DFT results

crystal; space group; system; theory; remark; result; observed
Mg2SO; Cmmm; -; r2SCAN meta-GGA; -; longest O–X distance (X = first-shell neighbor) 2.036 Å; -
MgCd3Se4; I-42m; -; r2SCAN meta-GGA; -; E_f -0.94 eV atom⁻¹; -
Zn4STe3; Pmm2; -; SCAN; -; calculated bandgap 1.26 eV; -
Cr3N2; R-3m; -2.4% uniaxial strain along [1-100]; DFT (PBEsol); -; cell volume per atom 8.5 Å³/atom; -
AlGaInN3; P3m1; +1% uniaxial strain along [0001]; r2SCAN meta-GGA; -; "strain energy 1.265 meV/atom; stress along the uniaxial loading direction (positive for tension) 3.421 GPa"; -
Cd3PBrI2; Pm; on the lattice of Cd3PClI2; optB88-vdW; -; calculated bandgap 1.13 eV; -
AlMn2B2 MAB phase; Cmmm; +3% biaxial strain in the (001) plane, other dimensions held; r2SCAN meta-GGA; -; magnetic moment per atom 0.87 Bohr magnetons per atom; -
Ca2Pd2CoNiP4; C222; -; WC; -; magnetic moment per atom 0.10 Bohr magnetons per atom; -
HgNa2K2As2; R-3m; -; r2SCAN meta-GGA; -; calculated bandgap 1.05 eV; -
YFrSe2; R-3m; -1.6% uniaxial strain along [11-20]; PET-MAD-S 1.6 (machine-learned potential); -; lowest optical phonon frequency at Γ (imaginary shown as negative) 37.35 cm^-1; -
Ti2MoCu; P4/mmm; -; r2SCAN meta-GGA; -; ρ_0λ along c 9.189 10⁻¹⁶ Ω m²; -
Cr; Pm-3n; -; SevenNet-0 (machine-learned potential); -; cell volume per atom 11.7 Å³/atom; Cr (Im-3m): volume = 11.99 Å³/atom (diffraction)
β-cristobalite-type GeO2; I-42d; +1% biaxial strain in the (001) plane; PBEsol+D3; -; cell volume per atom 15.2 Å³/atom; unstrained GeO2 (P42/mnm): volume = 9.23 Å³/atom (diffraction)
ZnNi2Sc3; P4/mmm; -; DFT-LDA; doubtful: it includes the strain energy of another functional's geometry; E_f -0.48 eV atom⁻¹; -
Al4GaInP6; P3m1; -3% biaxial strain in the (0001) plane; MS0; -; cell volume per atom 20.4 Å³/atom; -
Ni3SbSn2; P6/mmm; -; HSE06 hybrid DFT; doubtful: it includes the strain energy of another functional's geometry; E_f -0.22 eV atom⁻¹; -